Calculated properties

[DFT (PBE)] trigonal Li2ZrN2 in No. 164, neutral Zr vacancy, calculated in a cell of 45 atoms (remark: doubtful: the moment doesn't fit the electron count, so bands are partly filled on this k-mesh): total spin moment m_s of the cell = 1.874 Bohr magnetons, largest local magnetic moment (spin contribution) = 0.175 Bohr magnetons
[DFT (LDA)] monoclinic YTaO4 in No. 14: calculated energy band gap = 2.60 eV; vs experiment: YTaO4 (P2/c): optical gap 5.1 eV (at an unstated temperature, from absorption and luminescence, on a powder)